Task: estimate the HSE06 result for HgGeSe (space group No. 12).
Answer: calculated band gap 0.0 eV

Task: estimate the PBEsol result for SnPb5S6 (space group No. 10) (at 3 GPa).
Answer: volume 24 Å³/atom

Task: estimate the MS2 result for Co3Ir3Mo2 (space group No. 6).
Answer: density of states within about 0.2 eV of the Fermi level 0.465 states/eV per atom, spin polarisation near the Fermi level 27.71 % and largest spin moment on one atom 1.408 μB

Task: estimate the revTPSS result for Ga2Co2ZrHfMg2 (space group No. 115) (on the lattice of Mg2HfZrRh2Ga2).
Answer: density of states within about 0.2 eV of the Fermi level 0.529 states/eV per atom, spin polarisation near the Fermi level -24.56 % and largest spin moment on one atom 1.345 μB

Task: estimate the r2SCAN+D3(BJ) result for HgF (space group No. 139) (at 1.5 GPa).
Answer: volume 17 Å³/atom
In experiments on HgF (I4/mmm) at ambient pressure, the volume is 18.25 Å³/atom (diffraction).

Q: What does PBEsol give for MnLaSbO6 (space group No. 149) (+2% biaxial strain in the (0001) plane)?
A: The net magnetic moment is 0.3 μB/atom.

Task: estimate the LDA result for Rh4LiGaGe2 (space group P4/mmm) (remark: doubtful: it includes the strain energy of another functional's geometry).
Answer: formation energy -0.6 eV/atom

Q: What does PET-MAD-S 1.6 (machine-learned potential) give for Hg5ZnS4TeSe (space group Pm)?
A: The formation energy is -0.3 eV/atom.